## LaGa2 (space group P6/mmm), +0.5% biaxial strain in the (0001) plane
revPBE+D3(BJ) results
volume: 23 Å³ per atom
measured: unstrained LaGa2 (P6/mmm): volume 23.79 Å³/atom (diffraction)

## hexagonal ordered Si0.5Sn0.5 (space group P63mc, no. 186)
HSE06@PBE results
computed smallest direct gap: 0.608 eV

## monoclinic ordered In0.25Ga0.75Se (space group Cm, no. 8), under biaxial strain of +0.8% in the (100) plane
GLLB-SC results
electron effective mass: 0.13 electron masses

## InGaNSb (space group Pmm2)
DFT-PBE results
remark: without LO-TO splitting
highest zone-center phonon: 520 cm⁻¹

## delafossite cuprous chromite
DFT-PBEsol results
remark: not the ground state
density: 5.692 g/cm³
mean distance to the nearest neighbour: 1.870 Å
lattice constant a: 2.965 Å
lattice constant c: 16.96 Å
mean distance from the Cr site to its 4 nearest neighbours: 1.979 Å
measured: a = 2.977, c = 17.111 Å (delafossite)

## trigonal Zn3SSeTe (space group P3m1, no. 156), under biaxial strain of -1% in the (0001) plane
MACE-MPA-0 (machine-learned potential) results
energy relative to the unstrained cell: 1.588 meV/atom
mean in-plane stress, positive in tension: -1.053 GPa

## L12 ScAl3 (space group Pm-3m), -0.75% biaxial strain in the (001) plane
DFT-PBE results
volume: 17 Å³ per atom

## trigonal Hf2SnSe4Te2 (space group P3m1, no. 156)
r2SCAN+D3(BJ) results
density: 7.102 g/cm³
mean distance to the nearest neighbour: 2.751 Å
lattice constant a: 3.833 Å
lattice constant c: 19.24 Å
mean distance from the Sn site to its 6 nearest neighbours: 2.716 Å

## rocksalt titanium mononitride, uniaxially strained by +1% along [110]
PET-OMAD-S (machine-learned potential) results
energy relative to the unstrained cell: 1.089 meV/atom
uniaxial stress, positive in tension: 3.755 GPa

## cubic BaZrO3 (space group Pm-3m), +2% uniaxial strain along [111], other dimensions held
HSE06@PBE results
computed smallest direct gap: 5.177 eV
measured: unstrained BaZrO3 (cubic perovskite, Pm-3m): smallest direct gap 4.89 eV (UV-visible transmittance)

## rhombohedral CoNiC4 (space group R-3m, no. 166)
DFT-r2SCAN results
density of states within about 0.2 eV of the Fermi level: 0.513 states/eV per atom

## monoclinic AgCd2GaO4 (space group P2/m, no. 10)
MACE-MPA-0 (machine-learned potential) results
volume: 13 Å³ per atom

## cubic Pt3Hg (space group Pm-3m, no. 221)
PET-OMAD-S (machine-learned potential) results
lowest optical phonon at the zone centre (negative if imaginary): 102.8 cm⁻¹

## tetragonal ordered W0.75Mo0.25O3 (space group P4, no. 75), under biaxial strain of -2% in the (001) plane
PW91+U results
computed smallest direct gap: 1.221 eV

## monoclinic In2GaAl2P5 (space group Cm, no. 8)
DFT-PBEsol results
mean distance from the P site to its 4 nearest neighbours: 2.437 Å

## rhombohedral lithium gallium sulfide (space group R3m, no. 160)
revTPSS results
computed band gap: 0.9 eV
measured: LiGaS2 (Pna21): band gap 4.15 eV

## L10 iron palladium, non-spin-polarized
WC results
density of states within about 0.4 eV of the Fermi level: 2.170 states/eV per atom

## Mg2Sc (space group P63/mmc)
TPSS results
remark: doubtful: it includes the strain energy of another functional's geometry
formation energy: 0.0 eV per atom

## monoclinic zirconium germanate (space group C2/m, no. 12), keeping the ZrTiO4 lattice
DFT-PBEsol results
lowest optical phonon at the zone centre (negative if imaginary): -121.6 cm⁻¹

## cubic zinc sulphate (space group F-43m, no. 216), at 1.5 GPa
DFT-r2SCAN results
volume: 19 Å³ per atom
measured: ZnSO4 (Pnma) at ambient pressure: volume 11.48 Å³/atom (diffraction)

## hexagonal-diamond germanium
PET-MAD-S 1.6 (machine-learned potential) results
shear modulus (Hill average): 38.00 GPa
Young's modulus (Hill average): 94.04 GPa
energy relative to the P43212 structure: -183.6 meV/atom
Poisson's ratio (Hill average): 0.237
Vickers hardness (empirical estimate): 5.739 GPa
longitudinal speed of sound in a polycrystal: 4.590 km/s
measured: Ge (Fd-3m): shear modulus 52 GPa (300 K), Young's modulus 138 GPa, Poisson's ratio 0.28, longitudinal speed of sound 5400 m/s (low frequency); Ge (diamond, Fd-3m): Vickers hardness 780 kgf/mm²

## CoAg2Al (space group P3m1)
PW91 results
remark: doubtful
largest spin moment on one atom: 1.118 μB

## 10H-zinc sulphide (space group P63mc, no. 186), under biaxial strain of +3% in the (10-10) plane
PET-OMat-S (machine-learned potential) results
volume: 21 Å³ per atom
measured: unstrained ZnS (10-layer polytype, P63mc): volume 19.76 Å³/atom (diffraction)

## trigonal HgMg3S3Se (space group P3m1, no. 156)
DFT-PBE results
remark: without LO-TO splitting
highest zone-center phonon: 358 cm⁻¹